1. HfW3N2 (P4mm), neutral vacancy on the tungsten sublattice (site 3 of 3), 24-atom supercell, elemental reference states: r2SCAN defect formation energy 0.1 eV
2. La3AlO (Pm-3m): PBEsol atomic volume 25 Å^3/atom
3. Mn3In2Al (P2/m): r2SCAN total magnetic moment per atom 1.8 μ_B/atom
4. Hf3Zr2MnGaSb2 (Amm2): HSE06 calculated VBM–CBM gap 0.0 eV
5. ZrS2IBr (P-1), two-dimensional crystal, 1-layer slab: TM (remark: doubtful: it includes the strain energy of another functional's geometry) heat of formation -1.3 eV/atom
6. CaRuCuSi2, (100) slab, around 8 Å in thickness: MGGAC mean density of states in a window of roughly ±0.2 eV centred on EF 0.555 states/eV per atom
7. SrMnTeO6 (P312), neutral interstitial hydrogen, simulation box of 27 atoms: HSE06 calculated energy gap between occupied and unoccupied states 1.355 eV, total spin moment per cell 8 μ_B, largest local magnetic moment (spin contribution) 2.740 μ_B
8. In4AsSb3 (C2/m), (010) surface, 10.4 Å thick layer: r2SCAN+D3(BJ)-ATM mean density of states in a window of roughly ±0.2 eV centred on EF 0.435 states/eV per atom
9. HfPdSi2 (Pmc21), (010) surface, 7.0 Å thick layer: r2SCAN average nearest-neighbour interatomic distance 2.511 angstrom, vertical distance between the film's topmost and bottommost nuclei 5.933 angstrom, shortest nearest-neighbor distance 2.474 angstrom
10. H4CuBO4Cl (P4/n): TASK calculated maximum gap around the Fermi energy 5.003 eV, calculated energy gap between occupied and unoccupied states 0.826 eV
11. Nb3TiC2Ge2 (P3m1), V substituting for Ti, 1 in 4: r2SCAN unit-cell parameter a 3.201 angstrom, c 12.64 angstrom, mean distance between the dopant and its 3 nearest neighbours 2.087 angstrom, per-atom volume change ΔV/V0 -0.595 %
12. scheelite-type LuVO4 (I41/a): LAK calculated VBM–CBM gap 3.2 eV [observed: LuVO4 (I41/amd): band gap = 3.76 eV (optical absorption)]
13. AuZn2Ga, (110) film, about 7 Å thick, with Ag for the outermost Au: HSE06 work function φ 4.4 eV
14. Sr5Mg4Zn (P4/mmm), (101) surface, 11.9 Å thick layer: BEEF-vdW calculated VBM–CBM gap 0.0 eV
15. SrPd2GaSi (P4/nmm), (100) surface, 8.6 Å film: HSE03 calculated VBM–CBM gap 0.0 eV
16. CdPbAsP (Cc), (010) surface, 12.9 Å thick layer: PBEsol electron affinity (EA) 4.7 eV
17. V2Mo5 (C2/m): r2SCAN+rVV10+SOC mean density of states in a window of roughly ±0.2 eV centred on EF 0.523 states/eV per atom
18. rock-salt GaTe (Fm-3m), Pb substituting for Ga, 1 in 27: HSE06 (remark: doubtful) mean density of states in a window of roughly ±0.4 eV centred on EF 0.437 states/eV per atom
19. Fe2Pt2Pd5 (C2/m), (010) surface, 7.6 Å film: HISS (remark: doubtful: it includes the strain energy of another functional's geometry) specific surface energy 1.6 J m-2
20. Ag5Cu4 (Fmmm), (010) surface, 8.1 Å thick layer: PET-MAD-S 1.6 (machine-learned potential) specific surface energy 1.2 J m-2
21. Zr2V3Ir (R-3m): M06-SX (remark: doubtful: the average over energy may be far from the value at the Fermi level itself, and can even change the other way) mean density of states in a window of roughly ±0.4 eV centred on EF 0.311 states/eV per atom
22. Zr3NbGa2C2 (P3m1), (11-20) surface, 4.9 Å film: r2SCAN work function φ 3.4 eV
23. Zr2Sn (P63/mmc), (10-10) surface, 8.7 Å thick layer: HISS calculated VBM–CBM gap 0.0 eV
24. MnP-type vanadium(II) sulfide, (010) surface, 7.9 Å thick layer: MACE-MPA-0 (machine-learned potential) specific surface energy 1.0 J m-2